Computed values

Experimentally, Rh5Ti3 (Pbam) has a = 5.36, b = 10.42, c = 4.08 Å (diffraction, on the paper's own axes).
Q: What does GGA-PBE give for Rh5Ti3 (space group Pbam, orthorhombic)?
A: The lattice parameter a is 5.408 Å, the b is 10.50 Å and the c is 4.121 Å.

Task: estimate the GGA-PBEsol result for WCaBa2S6 (space group I4/m, tetragonal).
Answer: lattice parameter a 6.897 Å and c 10.24 Å

Q: What does GGA-PBEsol give for Ge(Si) in diamond cubic Si (1 out of 32)?
A: The lattice parameter a is 5.442 Å, the ⟨d_NN⟩ (dopant site, 4-fold coordination) is 2.391 Å and the change in average atomic volume is 0.342 %.

Q: What does r2SCAN meta-GGA give for S substituting for P in Ga4AsPSb2 (space group Pm) (1 in 4)?
A: The lattice parameter a is 6.764 Å, the b is 4.187 Å, the c is 7.108 Å, the ⟨d_NN⟩ (dopant site, 4-fold coordination) is 2.496 Å and the change in average atomic volume is 0.862 %.

Q: What does r2SCAN meta-GGA give for Ge substituting for P (site 1 of 4) in PtSn3P2 (space group P1) (12.5% Ge)?
A: The lattice parameter a is 5.433 Å, the b is 6.098 Å, the c is 8.907 Å, the ⟨d_NN⟩ (dopant site, 4-fold coordination) is 2.584 Å and the change in average atomic volume is 0.788 %.

Q: What does GGA-PBE give for Sn(Sb) in B2AsSb (space group R3m, rhombohedral) (1 out of 7)?
A: The lattice parameter a is 3.567 Å, the c is 17.63 Å, the ⟨d_NN⟩ (dopant site, 4-fold coordination) is 2.251 Å and the change in average atomic volume is -0.144 %.

Task: estimate the GGA-PBEsol result for S(N) (next to 6 Al) in ordered Al0.75Ga0.25N (space group Pm-3m, cubic) (1 out of 16).
Answer: lattice parameter a 4.179 Å, ⟨d_NN⟩ (dopant site, 6-fold coordination) 2.265 Å and change in average atomic volume 6.048 %

Q: What does GGA-PBE give for NiPtFeTa (space group P4mm, tetragonal)?
A: The lattice parameter a is 2.775 Å and the c is 7.349 Å.

Q: What does PBE+D3(BJ) give for InSb3Te6 (space group Cm)?
A: The lattice parameter a is 19.97 Å, the b is 4.280 Å, the c is 7.348 Å, the volumetric mass density is 6.646 g/cm^3, the mean NN distance is 2.999 Å and the β (conventional cell) is 97.65 deg.

Task: estimate the PBE+D3(BJ) result for SnPbO2 (space group P4/nmm, tetragonal).
Answer: lattice parameter a 3.926 Å and c 9.840 Å

Q: What does r2SCAN meta-GGA give for ordered Sn0.1Ge0.6Si0.3 (space group R3m, rhombohedral)?
A: The lattice parameter a is 4.021 Å and the c is 49.43 Å.

Q: What does r2SCAN+D3(BJ) give for ordered MoS0.5SeTe0.5 (space group P2_1/m, monoclinic)?
A: The lattice parameter a is 5.738 Å, the b is 3.326 Å, the c is 13.55 Å, the volumetric mass density is 6.551 g/cm^3, the mean NN distance is 2.492 Å and the β (conventional cell) is 93.15 deg.

Q: What does GGA-PBEsol give for As(Ge) in GeSi2 (space group P-3m1, trigonal) (1 out of 8)?
A: The lattice parameter a is 3.905 Å, the c is 9.507 Å, the ⟨d_NN⟩ (dopant site, 4-fold coordination) is 2.459 Å and the change in average atomic volume is -0.331 %.

Q: What does r2SCAN meta-GGA give for AuAg9In2 (space group P4/mmm)?
A: The lattice parameter a is 4.183 Å and the c is 12.37 Å.

Q: What does GGA-PBE give for PbBaS2O8 (space group Pmc2_1, orthorhombic)?
A: The lattice parameter a is 5.581 Å, the b is 7.239 Å and the c is 8.840 Å.

Task: estimate the GGA-PBE result for ordered Al0.5In1.5O3 (space group R3, rhombohedral).
Answer: lattice parameter a 5.392 Å and c 14.26 Å

Q: What does GGA-PBEsol give for LaY2LuO6 (space group P3m1)?
A: The lattice parameter a is 3.692 Å, the c is 11.64 Å, the volumetric mass density is 7.103 g/cm^3, the mean NN distance is 2.287 Å and the closest atom–atom distance is 2.201 Å.

As measured, WK2O4 (C2/m) has a = 12.39, b = 6.105, c = 7.56 Å (crystal structure determination, on the paper's own axes).
Q: What does r2SCAN meta-GGA give for WK2O4 (space group C2/m, monoclinic)?
A: The lattice parameter a is 12.38 Å, the b is 6.089 Å and the c is 7.534 Å.

Task: estimate the PBE+D3(BJ) result for P substituting for Te in HfTe2 (space group P-3m1) (1 in 18).
Answer: lattice parameter a 3.877 Å, c 6.511 Å, ⟨d_NN⟩ (dopant site, 3-fold coordination) 2.519 Å and change in average atomic volume -1.183 %

When SbO2 (C2/c) is measured, a = 12.061, b = 4.836, c = 5.383 Å (single crystal, single-crystal X-ray diffraction, on the paper's own axes). When SbO2 (cervantite, Pna21) is measured, the density is 6.64 g/cm³.
Task: estimate the GGA-PBEsol result for β-SbO2 (space group C2/c, monoclinic).
Answer: lattice parameter a 12.05 Å, b 4.874 Å, c 5.396 Å, volumetric mass density 6.671 g/cm^3, mean NN distance 2.008 Å and β (conventional cell) 104.9 deg

Task: estimate the r2SCAN meta-GGA result for Cd18TeSe17 (space group R3m).
Answer: lattice parameter a 13.07 Å and c 21.32 Å

Q: What does r2SCAN meta-GGA give for F substituting for O in calcite-type InBO3 (space group R-3c) (1 in 24)?
A: The lattice parameter a is 4.874 Å, the c is 15.69 Å, the average distance from the impurity site to its closest neighbour is 1.438 Å and the change in average atomic volume is 2.586 %.

Task: estimate the r2SCAN+D3(BJ) result for ordered HfS0.5SeTe0.5 (space group Pm, monoclinic).
Answer: lattice parameter a 6.376 Å, b 3.770 Å, c 6.522 Å, volumetric mass density 7.147 g/cm^3, mean NN distance 2.631 Å and β (conventional cell) 91.19 deg

Task: estimate the r2SCAN meta-GGA result for Ga2Al2SiO8 (space group Cm).
Answer: lattice parameter a 12.06 Å, b 2.901 Å, c 9.187 Å and β (conventional cell) 125.9 deg